We ran rev-vdW-DF2 on hafnium platinum silicide (HfPtSi) (F-43m) (uniaxially strained by +1% along [001]) and found that its volume per atom is 18.7 Å³/atom. Measurements on unstrained HfPtSi (Pnma) find a volume of 15.91 Å³/atom (diffraction).
When SnGe2O6 (C222) is calculated with PBEsol, the enthalpy of formation is -1.46 eV/atom.